Simulation summary

| compound | space group | case | theory | remark | result | lab value |
|---|---|---|---|---|---|---|
| MgY2SiO6 | R-3 | neutral Si vacancy, 40-atom cell, from the pure elements | r²SCAN | - | formation enthalpy 14.97 eV | - |
| rhombohedral Cd6HgS3Te4 | R3m | - | r²SCAN | - | a-axis length 4.433 Å; c-axis lattice parameter 76.09 Å | - |
| monoclinic Cs4HClBr2 | P2/m | neutral Br vacancy defect (site 2 of 2), 32-atom cell, from the pure elements | PET-OMat-S (machine-learned potential) | - | formation enthalpy 3.80 eV | - |
| trigonal Ga5Al3N6As2 | P3m1 | - | HSE12s | - | electronic density of states near the Fermi level (within about 0.4 eV) 0.081 states/eV per atom | - |
| In4GaAs3Sb2 | Cm | (010) surface, 4.4 Å film | PBEsol+D3(BJ) | - | VBM depth below vacuum 4.92 eV | - |
| cubic Li4V4Os4Sn3Pb | P-43m | - | PBEsol+DMFT | - | maximum long-time d-shell magnetic moment in the paramagnetic phase 0.043 μB; largest unscreened (instantaneous) d-shell local moment 1.861 μB | - |
| Mg2C | Fm-3m | Sn substituting for Mg, 1 in 32 | DSH | doubtful | net spin magnetization integrated over the cell 0.500 μB; maximum spin magnetic moment on a single atom 0.048 μB | - |
| orthorhombic Ir3Ni | Pmmm | (110) surface, 8.7 Å film | LDA | - | work function Φ 5.43 eV | - |
| In7P5As2 | I-4m2 | Mg substituting for In (site 2 of 4), 1 in 14 | r²SCAN | doubtful | energy of substitution 0.25 eV | - |
| BaYIn2 | P4/mmm | (110) surface, 5.5 Å film | LDA | doubtful: it includes the strain energy of another functional's geometry | E_surf 0.83 J/m2 | - |
| CdI2-type hafnium ditelluride | - | Sc dopant on a Hf site, 1 in 9 | LDA | doubtful | electronic density of states near the Fermi level (within about 0.4 eV) 0.244 states/eV per atom | - |
| monoclinic GeCu2O4 | C2/c | - | LDA+U | - | maximum spin magnetic moment on a single atom 0.642 μB | GeCu2O4 (I41/amd): ordered moment = 0.89 μB (for Cu, 2 K, neutron powder diffraction) |
| CuC2NH2Br | - | Te substituting for Br in a sheet, 25% Te | LDA | - | computed max. energy gap near EF 0.713 eV; computed gap between the highest occupied and lowest unoccupied levels 0.000 eV | - |
| monoclinic BaAs2P | C2/m | (001) surface, 9.0 Å film | HSE06 | - | VBM depth below vacuum 2.53 eV | - |
| Nb4TaAlMo2 | P4/mmm | - | PET-OMat-S (machine-learned potential) | - | atomic volume 17.4 Å³/atom | - |
| Sc3Pd12Sb | P4/mmm | neutral Sc vacancy (site 1 of 2), 32-atom cell | r²SCAN | - | mean radial displacement of the defect's first coordination shell (positive outward) -0.042 Å; maximum atomic displacement in the host lattice 0.127 Å | - |